Computed values

Crystal, Symmetry, Case, Method, Remark, Result, expt.
Ho₂O₂Te, P-3m1, cell parameters taken from Ho₂O₂Se, GGA-PBE, doubtful, density of electronic states g(E) within roughly 0.2 eV on either side of the Fermi level 5.433 states/eV per atom; near-EF spin polarization -98.20 %, -
α-LiGaO2, R-3m, -1.2% uniaxial strain along [11-20], r2SCAN meta-GGA, -, cell volume per atom 9 Å3/atom, unstrained LiGaO2 (Pna21): volume = 10.75 Å³/atom (diffraction)
Hf₆NiSb₂, P-62m, biaxially strained by -1% in the (0001) plane, PET-OMat-S (machine-learned potential), -, cell volume per atom 21 Å3/atom, -
AlGaInP₃, P3m1, "under biaxial strain of +2% in the (0001) plane, other dimensions fixed", GW (G0W0 from PBE), -, calculated lowest direct bandgap 1.713 eV, -